Simulation summary

Compound & Space group & Case & expt. & Functional & Remark & Result \\
\hline
C4HN5 & P21/c & +0.5% uniaxial strain along [100] & unstrained C4HN5 (P21/c): volume 12.52 Å³/atom (110 K, diffraction) & rVV10 & - & mean atomic volume 12.3 Å³ per atom \\
Ti₂LaBaO₅ & P4/mmm & - & - & SCAN & doubtful: it includes the strain energy of another functional's geometry & formation energy per atom -3.34 eV/atom \\
InBr & Cmcm & - & volume 32.67 Å³/atom (diffraction) & r²SCAN & - & mean atomic volume 32.5 Å³ per atom \\
Pd₉Mn₇ & I4/mmm & - & - & MS0 & - & magnetic moment 0.27 Bohr magnetons per atom \\
NbTa₂C₃ & Cmcm & - & - & SCAN & - & density of states within about 0.4 eV of the Fermi energy 0.303 states/eV per atom \\
V₂Co₄Si₃Ge & Amm2 & - & - & PET-OMat-S (machine-learned potential) & - & mean atomic volume 12.8 Å³ per atom \\
CdAg₂GeSe₃Te & Cm & uniaxial [100] strain of -0.5% & - & GGA-PBEsol & - & strain energy 0.119 meV/atom; σ (uniaxial, tension positive) -0.223 GPa \\
Fe₃Si & Fm-3m & ε = -4.5% along [111], all other strain components zero & - & PBEsol+DMFT & - & largest screened d-shell local moment in the paramagnetic phase 2.231 Bohr magnetons; max. instantaneous d moment 2.531 Bohr magnetons \\
HfSi₅N₈ & I-4 & - & - & G0W0+BSE & - & Eb (lowest direct exciton) 0.411 eV; BSE refractive index at 589 nm 2.331 \\
Bi₂Si₃O₉ & P6₃/m & - & - & rev-vdW-DF2 & - & formation energy per atom -2.42 eV/atom \\
SnTiHfS₆ & Cm & - & - & r2SCAN+D3(BJ) & doubtful & electron band mass 0.78 m₀ \\
Al₂Cr₃ZrC₂ & P3m1 & - & - & r²SCAN & - & formation energy per atom -0.16 eV/atom \\
Al₃RuTa₂ & P6₃/mmc & - & - & HSE & doubtful: it includes the strain energy of another functional's geometry & formation energy per atom -0.54 eV/atom \\
Bi₅InSr₂ & I4/mmm & starting from the I4/mmm structure & - & HSE & - & mean atomic volume 31.5 Å³ per atom \\
KNa2VSe4 & I-42m & - & - & HSE & - & calculated min. direct gap 1.921 eV; orientationally averaged effective hole mass (harmonic average) 1.036 m₀ \\
Si3GeC6 & Cm & - & - & HSE & - & calculated min. direct gap 1.913 eV; median energy of optical transitions 8.030 eV \\